1. CsCu₅S₃ (space group Pmma): DFT-HSE06 theoretical band gap 1.24 eV; vs experimental value: band gap = 1.41 eV (UV-vis diffuse reflectance)